Computed values

With MACE-MPA-0 (machine-learned potential), we obtain for SrAg4Sb2 (space group R-3m) (remark: without LO-TO splitting) a top optical phonon of 125 cm-1.
Calculations on CaRuGa2 (space group P4/mmm) with HSE06 (remark: without LO-TO splitting) yield a top optical phonon of 235 cm-1.
Calculations on TaTiSi (space group I4/mmm) with HSE06 (remark: without LO-TO splitting) yield a top optical phonon of 426 cm-1.
Calculations on Sc3Pb2 (space group R-3m) with PET-OMAD-S (machine-learned potential) (remark: without LO-TO splitting) yield a top optical phonon of 256 cm-1.
With LDA, we obtain for MoAlB4 (space group P6/mmm) (remark: without LO-TO splitting) a top optical phonon of 912 cm-1.
With PBEsol, we obtain for zinc blende Si0.5Ge0.5 (3 GPa) (remark: without LO-TO splitting) a top optical phonon of 421 cm-1. Experimentally, Si0.5Ge0.5 (diamond-type random alloy, Fd-3m) has a highest zone-centre phonon of 490 cm⁻¹ (film, 300 K, Raman scattering).
With SevenNet-l3i5 (machine-learned potential), we obtain for MgPb2S2Se (space group Immm) (remark: without LO-TO splitting) a top optical phonon of 206 cm-1.
Calculations on TiTaWPt (space group P4mm) with MACE-MPA-0 (machine-learned potential) (remark: without LO-TO splitting) yield a top optical phonon of 251 cm-1.
With r2SCAN, we obtain for Sn5GeSi3C3 (space group Cm) (biaxially strained by -1% in the (010) plane) (remark: without LO-TO splitting) a top optical phonon of 591 cm-1.
Calculations on Ge9Si5 (space group R3m) with r2SCAN (remark: without LO-TO splitting) yield a top optical phonon of 475 cm-1.
Calculations on Cs2SrPb2Se2S2 (space group C2/m) with PET-MAD-S 1.6+D3(BJ) (machine-learned potential) (remark: without LO-TO splitting) yield a top optical phonon of 264 cm-1.
With r2SCAN, we obtain for CsSnGaF6 (space group P1) (remark: doubtful: this method may have relaxed the cell to another structure than the given one; without LO-TO splitting) a top optical phonon of 568 cm-1.